When tetragonal rubidium sulfide (Rb2S) (I41/amd) is calculated with r2SCAN+rVV10, the ΔE_f is -1.06 eV per atom. When Rb2S (Fm-3m) is measured, the formation enthalpy is -83.2 kcal/mol (298 K). When tetragonal thallium iron fluoride (TlFe2F7) (P4/mbm) is calculated with r2SCAN+U, the ΔE_f is -2.52 eV per atom. We ran r2SCAN+U on monoclinic Co3O3(OH) (Pm) and found that its ΔE_f is -1.10 eV per atom. When tetragonal beryllium aluminum sulfide (BeAl2S4) (I-4) is calculated with r2SCAN+rVV10, the ΔE_f is -1.25 eV per atom. We ran r2SCAN+rVV10 on monoclinic calcium zirconium oxide (Ca4ZrO6) (C2/m) and found that its ΔE_f is -3.38 eV per atom. We ran r2SCAN+rVV10 on orthorhombic thallium barium chloride (Tl3BaCl5) (P212121) and found that its ΔE_f is -1.80 eV per atom. We ran rev-vdW-DF2 on orthorhombic thallium mercury oxide (Tl2HgO2) (Pbam) and found that its ΔE_f is -0.41 eV per atom. When K2S3 (Cmc21) is calculated with HSEsol, the ΔE_f is -0.89 eV per atom. In the lab, it shows a formation enthalpy of -467 kJ/mol, or -0.969 eV per atom (at 298 K, from a table of recommended values). When KLaMg2Pb2 (P4/nmm) (no spin) is calculated with r2SCAN, the ΔE_f is -0.49 eV per atom. We ran PBE on ScIrSi (Pnma) and found that its ΔE_f is -1.14 eV per atom. When trigonal lithium strontium magnesium phosphide (Li2SrMgP2) (P-3m1) is calculated with r2SCANh, the ΔE_f is -1.00 eV per atom. When triclinic PClF2 (P-1) is calculated with r2SCAN+D4, the ΔE_f is -1.92 eV per atom.